Simulation summary

In the lab, Be3N2 (Ia-3) shows a band gap of 3.8 eV (film, ellipsometry). N12-SX predicts that the (10-10) surface of Be3N2 (space group P63/mmc) (9.8 Å film) has a theoretical lowest direct bandgap of 4.095 eV.